Simulation summary

Within PET-OMAD-S (machine-learned potential), Ga₂Pt₅Sc in I4/mmm is found to have a bulk modulus B of 194 GPa.
C₃H₃BrN₂O₃ in P2₁/m was studied in rVV10, where its calculated minimum direct energy gap equals 2.865 eV.
Within vdW-DF2, Ru₂LiNaSe₆ in C2 (remark: doubtful: it includes the strain energy of another functional's geometry) is found to have a ΔE_f of -0.36 eV/atom.
In2Al5P3As4 in R3m (at 3 GPa) was studied in PET-OMat-S (machine-learned potential), where its average volume per atom equals 22.9 Å³ per atom.
C₅H₁₀N₂NiO₈ in P1̄ (at 2 gigapascals) was studied in rVV10, where its average volume per atom equals 8.7 Å³ per atom. When C5H10N2NiO8 (P-1) at ambient pressure is measured, the volume is 9.37 Å³/atom (200 K, diffraction).
Ti₂PSn in P6₃/mmc was studied in PBEsol, where its frequency of the lowest Γ-point optical mode (negative values denote imaginary frequencies) equals 77.47 cm⁻¹.
Within LDA, Al₅Ag₃ in Pmmm is found to have a N(E) within ~0.2 eV of E_F of 0.325 states/eV per atom.
Within PBEsol, PbGeTeO₆ in P6̄c2 is found to have an average volume per atom of 13.7 Å³ per atom.
Within r2SCAN, TaBiCa₂O₆ in Amm2 is found to have an electron band mass of 0.84 m0.
Within PBEsol, Ni₂Pd₂CoMn in P2/m (uniaxial strain ε = -0.75% along [010]) is found to have a first-shell Ni bond distance (max.) of 2.892 Å and a mean transverse strain ε_trans of 0.243 %.
Within PBEsol+SOC, PtCo in P3̄m1 is found to have a N(E) within ~0.2 eV of E_F of 0.744 states/eV per atom, a highest spin moment of any atom of 1.829 μB and a maximum magnitude of the site-projected orbital moment of 0.082 μB. In experiments on PtCo (P4/mmm), the ordered moment is 1.7 μB (powder, for Co, neutron diffraction).
Pt₇V₆ in R3̄m was studied in PBEsol, where its frequency of the lowest Γ-point optical mode (negative values denote imaginary frequencies) equals -50.25 cm⁻¹.
Within r2SCAN+D3(BJ)-ATM, C9H6FNO3Se in P-1 is found to have a calculated energy band gap of 3.16 eV.
Within PBE0, Be₂Hg₂SeTe₃ in P3m1 is found to have an average volume per atom of 27.1 Å³ per atom.
chalcostibite copper antimony disulphide in Pnma (at 3 gigapascals) was studied in PBEsol (remark: doubtful: the result may have an error that comes from the set-up or the analysis), where its electron band mass equals 0.35 m0.
Al₂La₆NO in Fm3̄m was studied in HSE06 (remark: doubtful), where its N(E) within ~0.2 eV of E_F equals 0.362 states/eV per atom.
Within evGW0@r2SCAN, scheelite-type hafnium germanate is found to have a calculated energy band gap of 6.84 eV.
CrPt3As2 in Ibam was studied in PBEsol+DMFT (remark: not the ground state), where its largest screened d-shell local moment in the paramagnetic phase equals 2.424 μB and its maximum short-time (τ = 0) d-shell moment equals 3.000 μB.
Within LDA, epsilon-tantalum(III) nitride in P6̄2m (uniaxial ε_[11̄00] = +3%, ε_⊥ = 0) (remark: doubtful: the average over energy may be far from the value at the Fermi level itself, and can even change the other way) is found to have a N(E) within ~0.2 eV of E_F of 0.112 states/eV per atom.
SnSiO3 in R3m was studied in HSE06, where its electron band mass equals 0.32 m0.
Sn₄Au₂PdCo in C2/m (biaxial ε_∥ = -1.6%, (100) plane) was studied in PBEsol+DMFT, where its largest screened d-shell local moment in the paramagnetic phase equals 0.288 μB, its maximum short-time (τ = 0) d-shell moment equals 1.375 μB and its quasiparticle mass enhancement equals 1.234.
MoNb₂Ta₂P₅ in P6̄m2 (P6̄m2 ordering, 13% unlike pairs) was studied in MS1, where its N(E) within ~0.4 eV of E_F equals 0.287 states/eV per atom.
GaCoCu₂Se₄ in I4̄2m was studied in v2-sregTM, where its calculated energy band gap equals 0.00 eV.
Within r2SCAN, HfTiRh6In4 in Amm2 (+2% biaxial strain in the (001) plane) is found to have a N(E) within ~0.4 eV of E_F of 0.428 states/eV per atom, a strain energy of 8.226 meV per atom and an average in-plane stress (tensile positive) of 4.098 GPa.
Within r2SCAN, FeScC₂ in Amm2 (remark: doubtful) is found to have an orbital contribution to the magnetic moment of the most magnetic element of 0.043 μB.
rock-salt strontium monoxide (biaxial ε_∥ = +3%, (110) plane) was studied in PBEsol, where its average volume per atom equals 17.5 Å³ per atom. In the lab, unstrained SrO (Fm-3m) shows a volume of 17.01 Å³/atom (diffraction).
Within r2SCAN, CuMn₂C in R3̄m (in the Mn₂ZnC lattice) is found to have an average nearest-neighbor distance of 2.160 Å and a mean Cu-site bond distance (CN = 12) of 2.759 Å.
Within PBEsol, Ni₅Si in Cmmm is found to have an average volume per atom of 10.4 Å³ per atom.
Within AM05, RhTa₄ in I4/m is found to have a N(E) within ~0.2 eV of E_F of 0.687 states/eV per atom.
Within PET-OMAD-S (machine-learned potential), okayamalite (Ca₂B₂SiO₇) is found to have an average volume per atom of 10.1 Å³ per atom. In experiments on Ca2B2SiO7 (P-421m), the volume is 10.19 Å³/atom (diffraction).
MnV₁₁ in Immm was studied in optPBE-vdW, where its N(E) within ~0.4 eV of E_F equals 1.499 states/eV per atom.
Within PBEsol, antifluorite dipotassium monoxide is found to have a bulk modulus B of 31 GPa.